GaTaC2 in R3m, (11-20) surface, 8.6 Å film by PBE0@PBE → calculated direct band gap 2.126 eV
(10-11) AuCu₄ surface in R-3m, 6.9 Å thick film by r2SCAN+rVV10 (remark: doubtful: it includes the strain energy of another functional's geometry) → E_surf 1.6 J/m2 [experiment: Cu0.8Au0.2 (alloy): mean surface energy 1.16 J/m² (1123 K)]
Ag₂NiSn, slab cut parallel to the (100) plane, thickness: approx. 9 Å, indexing: ordered cell, substitution: Co for outermost Ni by DFT (PBE) → work function φ 4.5 eV
PtNi₃Si₈ in P4/mmm, palladium dopant on a nickel site (site 1 of 2), 1 in every 6 substituted by DFT (PBE) → electronic density of states near the Fermi level (within about 0.4 eV) 0.306 states/eV per atom
Zr3Sn in Fm-3m, neutral Sn vacancy, 32-atom cell by DFT (PBEsol) → electronic density of states near the Fermi level (within about 0.4 eV) 1.296 states/eV per atom
(10-10) HgS surface in P6₃mc, 7.4 Å thick film by DFT (PBE) → ionization energy 5.6 eV [experiment: HgS (phase not stated): ionisation energy 5.9 eV (photoelectric threshold)]
TiSn₃Se₈ in P2/m, nanosheet, 2-layer by r2SCAN+rVV10 → calculated bandgap 0.4 eV
GaAlAs2 in Cm, (010) surface, 10.1 Å film by DFT (PBEsol) → calculated bandgap 0.7 eV
(110) NbP surface in I4₁md, 5.9 Å thick film by DFT (PBEsol) → E_surf 2.5 J/m2
Bi₂Te₃ in R-3m, nanosheet, 2-layer by DFT-LDA → calculated bandgap 0.5 eV [experiment: Bi2Te3 (R-3m): band gap 0.5 eV (film, 1 layer, In situ ARPES)]
Al₂InGaO₆ in R3 by DFT (PBE) (remark: doubtful: it includes the strain energy of another functional's geometry) → E_form -2.3 eV/atom
HfO2 in Pca21, (100) surface, 5.2 Å film by HSE06@PBE → ionization energy 8.7 eV